First-principles data

formula & space group & system & lab value & functional & remark & result \\
\hline
FeMnSr₂O₆ & P4/mmm & - & - & LDA & - & magnetic moment 0.64 μB/atom \\
TiSnPb₂O₆ & I4mm & - & - & MACE-MPA-0 (machine-learned potential) & - & volume 14.9 Å³/atom \\
PbGe₂Si₂ & R3m & pressurized to 1 GPa & - & revTPSS & - & density of states within about 0.2 eV of the Fermi level 0.089 states/eV per atom \\
zinc-blende ZnSe & - & - & formation enthalpy = -38 kcal/mol (298 K) & LDA & - & formation energy -0.67 eV/atom \\
Nb₅Ta₃ & Pmmm & - & - & LDA & - & formation energy 0.00 eV/atom \\
GeCSi₆ & Cm & biaxially strained by -2.4% in the (100) plane & - & r2SCAN & - & volume 17.4 Å³/atom \\
rock-salt SrTe & Fm3̄m & - & smallest direct gap = 3.6 eV (optical spectroscopy) & PBEsol0 & - & calculated smallest direct gap 3.854 eV \\
Mo₂N & I4₁/amd & biaxially strained by -1.5% in the (001) plane & - & PBEsol & - & density of states within about 0.2 eV of the Fermi level 0.667 states/eV per atom; energy relative to the unstrained cell 9.947 meV/atom; mean in-plane stress, positive in tension -9.416 GPa \\
cubic Na₃SbSe₄ & - & biaxially strained by +1.2% in the (001) plane & unstrained Na3SbSe4 (I-43m): volume = 26.38 Å³/atom (diffraction) & PBEsol & - & volume 26.7 Å³/atom \\
BiSb3Se3Te3 & - & sheet, +3% uniaxial strain in its plane, at right angles to a shortest lattice vector & - & PBEsol & - & energy relative to the unstrained cell 4.471 meV/atom; uniaxial stress, positive in tension 1.579 N/m \\
zinc-blende AlAs & - & - & band gap = 2.15 eV (zincblende, 300 K, indirect, excitonic gap, photoluminescence) & PBE & - & calculated band gap 1.50 eV \\
Zn₄P₂S & P4/mmm & - & - & PBE+D3 & - & lowest optical phonon at the zone centre (negative if imaginary) -173.2 cm⁻¹ \\
CoRh & P3m1 & - & - & PBEsol & - & density of states within about 0.4 eV of the Fermi level 1.244 states/eV per atom; spin polarisation near the Fermi level -6.34 %; largest spin moment on one atom 1.844 μB \\
TiPbBi₂O₆ & Pmm2 & - & - & SCAN & - & calculated band gap 1.55 eV \\
HfNbNi2 & P4/mmm & at 6 GPa & - & PET-OMat-S (machine-learned potential) & without LO-TO splitting & highest zone-center phonon 211 cm-1 \\
chalcopyrite MgSiAs₂ & - & - & - & PBEsol & - & bulk modulus 63 GPa \\
SnZrCo₂H₆ & Amm2 & biaxially strained by +0.8% in the (001) plane & - & PET-OMat-S (machine-learned potential) & - & volume 8.8 Å³/atom \\
NbNaSeS & P6̄m2 & uniaxially strained by -1.5% along [0001] & - & PBE+rVV10L & - & hole mass (harmonic mean over directions) 0.643 m_e \\
Cs2InBiF6 & Fm-3m & - & - & PBEsol & - & density 5.218 g/cm³; mean distance to the nearest neighbour 2.520 Å; lattice constant a 9.639 Å; mean distance from the In site to its 6 nearest neighbours 2.561 Å \\
Hf₃ZrSi₄ & Pm & biaxially strained by +2.4% in the (001) plane & - & WC & - & density of states within about 0.2 eV of the Fermi level 0.244 states/eV per atom \\
W₂CoTa & F4̄3m & biaxially strained by +1% in the (001) plane & - & EAM (force field) & not the ground state & volume 15.7 Å³/atom \\
GaPtMn₂ & Pmmm & uniaxially strained by -1% along [010] & - & PBEsol & - & volume 13.5 Å³/atom \\
SnZrSe₄ & Cmmm & - & - & r2SCAN & - & volume 27.1 Å³/atom \\
Si2GeSn & P-4m2 & -2% biaxial strain in the (001) plane & - & revPBE & - & calculated band gap 0.17 eV \\
RuO4 & C2/c & -0.8% uniaxial strain along [001] & - & HSE06@PBE & - & calculated band gap 3.68 eV \\
C & - & sheet, +3% uniaxial strain along a shortest lattice vector & - & LCBOP (force field) & - & lowest optical phonon at the zone centre (negative if imaginary) 827.5 cm⁻¹ \\
Ga₂InAs₂Sb & P3m1 & biaxially strained by +1.5% in the (0001) plane & - & MACE-MPA-0 (machine-learned potential) & - & volume 28.5 Å³/atom \\
SiC & P6₃/mmc & - & SiC (24-layer polytype, R3m): volume = 10.37 Å³/atom (diffraction) & r2SCAN+D3(BJ) & - & volume 8.2 Å³/atom \\
MgO & Fm-3m & +3% biaxial strain in the (001) plane & unstrained MgO (Fm-3m): volume = 9.34 Å³/atom (296 K, diffraction) & CHGNet 0.3.0 (machine-learned potential) & - & volume 10.0 Å³/atom \\
CaCsI₂Br & Pmmm & biaxially strained by -2% in the (001) plane & - & PET-OMat-S (machine-learned potential) & - & energy relative to the unstrained cell 3.892 meV/atom; mean in-plane stress, positive in tension -0.731 GPa \\
tetragonal TiPbO₃ & - & - & static permittivity = 190 (298 K) & PBE & - & static dielectric constant 32.9 \\
TaNbC2 & P-6m2 & +1.2% biaxial strain in the (11-20) plane & - & PBEsol & - & density of states within about 0.2 eV of the Fermi level 0.854 states/eV per atom; mean Fermi velocity 3.281 10⁵ m/s \\